Q: What does SevenNet-l3i5+D3(BJ) (machine-learned potential) give for orthorhombic AlAsGaP in Pmm2 (+1.5% (100) biaxial strain)?
A: The strain energy is 4.283 meV per atom and the mean in-plane normal stress in the tension-positive convention is 2.122 GPa.

Q: What does HISS give for trigonal AuBa₆Ni in P3̄1c ([11̄00], [0001] shear strain component = +0.75%)?
A: The density of states N(E) averaged over approximately EF ± 0.4 eV is 0.760 states/eV per atom.

Q: What does revTPSS give for tetragonal CoLa₅Sn in P4/mmm (-3.6% (001) biaxial strain)?
A: The average volume per atom is 28 Å3/atom.

Task: estimate the DFT-r2SCAN result for trigonal C₅MoSi₂Ta₂ in P3m1 (P3m1-ordered, unlike-pair fraction 36%).
Answer: calculated band gap Eg 0.0 eV

Q: What does DFT-HSE06 give for rhombohedral CeFN in R3̄m?
A: The density is 6.752 g/cm³, the avg. NN distance rNN is 2.319 Å, the lattice constant a is 3.869 Å, the unit-cell edge length c is 19.71 Å and the average Ce-site bond length (8 nearest neighbors) is 2.413 Å.

Q: What does DFT-r2SCAN give for orthorhombic CGe₂Si₃ in Imm2 (external pressure of 6 GPa)?
A: The average volume per atom is 16 Å3/atom.

Task: estimate the SOGGA result for tetragonal Ba₂GeO₆Sn in P4/mmm (remark: doubtful: the gap is so narrow that the bands may be crossed or inverted).
Answer: calculated band gap Eg 0.1 eV

Q: What does DFT-PBEsol give for hexagonal AsC₂PbV₄ in P6̄m2 (keeping the V₄GaC₂As lattice)?
A: The elastic tensor component C33 is 411.2 GPa, the elastic tensor component C44 is 150.3 GPa, the polycrystalline Poisson's ratio ν (Hill average) is 0.293, the longitudinal sound speed in the polycrystalline material is 6.960 km/s, the polycrystalline transverse sound velocity is 3.764 km/s and the θD from the mean sound velocity is 552.8 K.

Task: estimate the DFT-PBEsol result for tetragonal FeSnTe₄Tl₂ in I4̄2m.
Answer: calculated band gap Eg 0.0 eV

Task: estimate the DFT-r2SCAN result for tetragonal AlAu₂GaTi₂ in P4̄m2.
Answer: calculated band gap Eg 0.8 eV

Task: estimate the r²SCAN+SOC result for cubic Pd₃Ru in Pm3̄m (keeping the FePd₃ lattice).
Answer: density of states N(E) averaged over approximately EF ± 0.2 eV 1.427 states/eV per atom

Task: estimate the HSE06+D3 result for monoclinic C₁₀H₉BrClNO₂ in P2₁ (external pressure of 4 GPa).
Answer: calculated minimum direct energy gap 4.739 eV and orientationally averaged effective hole mass (harmonic average) 2.785 m_0

Task: estimate the DFT-HSE06 result for monoclinic CuF₂O₃W in P2₁/m (external pressure of 8 GPa).
Answer: magnetization M 0.1 μ_B/atom

Task: estimate the PET-OMat-S (machine-learned potential) result for tetragonal Mg₂SSn₂Te₃ in P4mm (remark: without LO-TO splitting).
Answer: highest Γ-point phonon frequency 276 cm⁻¹

Q: What does DFT-r2SCAN give for orthorhombic hafnium disulfide (HfS₂) in Pca2₁?
A: The average volume per atom is 20 Å3/atom.

Task: estimate the DFT-HSE06 result for NiAs-type magnesium selenide in P6₃/mmc.
Answer: calculated band gap Eg 3.4 eV
Experiment gives MgSe (zinc blende, F-43m) a band gap of 4.05 eV (300 K).

Q: What does PBEsol+DMFT give for hexagonal titanium digermanide (TiGe₂) in P6₂22?
A: The maximum long-time d-shell magnetic moment in the paramagnetic phase is 0.105 Bohr magnetons, the instantaneous d-shell moment (maximum over sites) is 1.639 Bohr magnetons and the quasiparticle mass renormalisation is 1.120.

Task: estimate the DFT-r2SCAN result for monoclinic Co₃Ge₄Pt in C2/m (keeping the Co₃NiGe₄ lattice).
Answer: B0 211 GPa

Q: What does r²SCAN+D3(BJ) give for monoclinic C₄H₉N₇ in P2₁/m (external pressure of 8 GPa)?
A: The calculated minimum direct energy gap is 4.580 eV.

Task: estimate the WC result for cubic CoCrMn₂ in Fm3̄m (remark: doubtful).
Answer: magnetization M 1.2 μ_B/atom

Q: What does DFT-PBEsol give for monoclinic Br₆Cd₃HfSe₂ in P2₁/c (remark: doubtful)?
A: The orientationally averaged effective hole mass (harmonic average) is 1.404 m_0.

Q: What does EAM (force field) give for cubic Fe₆NiPt in Fm3̄m (+2.25% (110) biaxial strain)?
A: The average volume per atom is 11 Å3/atom.

Q: What does DFT-PBEsol give for triclinic AgN₄NaTa₂ in P1 (external pressure of 4 GPa)?
A: The orientationally averaged effective hole mass (harmonic average) is 1.228 m_0.

Task: estimate the r²SCAN+rVV10 result for Ge3Sc2Se3Te3 in R3m.
Answer: density 5.240 g/cm³, avg. NN distance rNN 2.713 Å, lattice constant a 3.935 Å, unit-cell edge length c 65.76 Å and average Sc-site bond length (6 nearest neighbors) 2.746 Å

Q: What does DFT-HSE06 give for monoclinic Ca₂CuO₆W in C2/m (keeping the Sr₂CuWO₆ lattice)?
A: The calculated band gap Eg is 3.0 eV.

Task: estimate the PET-OMAD-S (machine-learned potential) result for rhombohedral NiS₆Ti₃ in R3̄ (uniaxial [11̄00] strain of +3%).
Answer: average volume per atom 16 Å3/atom
Experiment gives unstrained NiS6Ti3 (R-3) a volume of 16.95 Å³/atom (diffraction).

Task: estimate the DFT-r2SCAN result for rhombohedral BaCa₃Cu₂Rh₆ in R3m (uniaxial [0001] strain of -1.2%).
Answer: lattice constant a 5.419 Å, unit-cell edge length c 25.22 Å, density 7.783 g/cm³, avg. NN distance rNN 2.744 Å, minimum first-shell distance around Rh 2.578 Å and largest Rh–ligand distance in the first coordination shell 3.165 Å

Task: estimate the DFT (LDA) result for Rb2SeCl4Br2 in I4/mmm.
Answer: orientationally averaged effective hole mass (harmonic average) 1.764 m_0

Task: estimate the HSE12 result for monoclinic Ag₃IrNiRu₂ in Cm.
Answer: calculated band gap Eg 0.0 eV

Q: What does GLLB-SC give for monoclinic strontium metatantalate (SrTa₂O₆) in C2/m (+1.5% (100) biaxial strain)?
A: The electron effective mass is 1.43 m_0.

Task: estimate the mBEEF result for BaCaBi in P4/nmm (on the lattice of BaCaSb).
Answer: density of states N(E) averaged over approximately EF ± 0.2 eV 1.445 states/eV per atom

Task: estimate the DFT-r2SCAN result for Mg3Pt2Cd2 in R-3m (on the lattice of Mg3Pt2In2).
Answer: density of states N(E) averaged over approximately EF ± 0.2 eV 0.345 states/eV per atom, modulus of rigidity (Hill average) 19.20 GPa, VRH Young's modulus 53.68 GPa, elastic tensor component C11 136.4 GPa, elastic tensor component C12 106.1 GPa and elastic tensor component C13 52.60 GPa